DFT results

HISS+SOC run on (10-11) ilmenite-type calcium tin oxide surface, 18.2 Å film finished: VBM depth below vacuum = 6.67 eV [measured: CaSnO3 (Pnma): ionisation energy 8.207 eV (film, 17 nm, in situ UPS)]
HSE run on (100) YAgS2 surface (space group C2, monoclinic), 16.6 Å film finished: VBM depth below vacuum = 6.64 eV
PBEsol+D3(BJ) run on (110) antifluorite dicalcium stannide surface, 10.6 Å film finished: VBM depth below vacuum = 2.88 eV
HSE run on (100) Ba2MgAsSb surface (space group Cmc21, orthorhombic), 4.7 Å film finished: VBM depth below vacuum = 2.81 eV
optB86b-vdW run on (010) Be2ZnSe3 surface (space group Cc, monoclinic), 5.6 Å film finished: VBM depth below vacuum = 5.99 eV
r²SCAN run on Ca4GeS5 (space group I4), (100) surface, 8.9 Å film finished: VBM depth below vacuum = 4.44 eV
HSE06+D3 run on BaBi2O4 (space group R-3m, rhombohedral), two-dimensional (2D) nanosheet, 3 layers finished: VBM depth below vacuum = 4.99 eV
HSE run on (11-20) CuIrS2 surface (space group R-3m, rhombohedral), 10.7 Å film finished: VBM depth below vacuum = 5.74 eV
r²SCAN run on (001) Gd2ZrO5 surface (space group Cmcm, orthorhombic), 10.9 Å film finished: VBM depth below vacuum = 4.15 eV
TASK run on Li2BaSrSb2 (space group P-3m1), (11-20) surface, 4.8 Å film finished: VBM depth below vacuum = 2.84 eV
HSE run on ordered In0.75Ga0.25Se0.75S0.25, Se_S⁰ in a sheet, 32-atom cell (remark: doubtful) finished: VBM depth below vacuum = 6.52 eV
HSE run on (11-20) Ga2Al2BAs5 surface (space group R3m, rhombohedral), 5.8 Å film finished: VBM depth below vacuum = 5.07 eV
HSE run on Y2CN2O2 (space group P-3m1), (11-20) surface, 7.4 Å film finished: VBM depth below vacuum = 5.38 eV
N12-SX run on (100) K4AgCl5 surface (space group I4, tetragonal), 4.8 Å film finished: VBM depth below vacuum = 5.66 eV
LDA run on (100) Ga4GeSb2Te surface (space group I-42m, tetragonal), 9.0 Å film finished: VBM depth below vacuum = 4.38 eV
r2SCAN+rVV10 run on (11-20) ordered Hg0.2Zn0.8S0.4Te0.6 surface (space group R3m, rhombohedral), 8.3 Å film finished: VBM depth below vacuum = 5.52 eV
r²SCAN run on ZrSSe, two-dimensional (2D) nanosheet (remark: doubtful) finished: VBM depth below vacuum = 6.02 eV
LDA+U run on (100) FeHgO surface (space group C2/m, monoclinic), 4.3 Å film (remark: doubtful) finished: VBM depth below vacuum = 5.23 eV
HSE run on (001) LiInSi2O6 pyroxene surface, 5.1 Å film finished: VBM depth below vacuum = 7.02 eV
LDA run on (11-20) ordered Ga0.25Al0.75P0.5As0.5 surface (space group P3m1, trigonal), 9.8 Å film finished: VBM depth below vacuum = 5.54 eV
WC run on RbAlPH (space group P63mc), (11-20) surface, 7.9 Å film finished: VBM depth below vacuum = 3.19 eV
GGA-PBEsol run on (100) K5HBr4 surface (space group I4/mmm, tetragonal), 9.2 Å film finished: VBM depth below vacuum = 4.48 eV
HSE12 run on (100) YInSe3 surface (space group P21/m, monoclinic), 7.0 Å film finished: VBM depth below vacuum = 6.41 eV
HSEsol run on (010) thallium trifluoride surface (space group Pnma, orthorhombic), 10.6 Å film finished: VBM depth below vacuum = 11.08 eV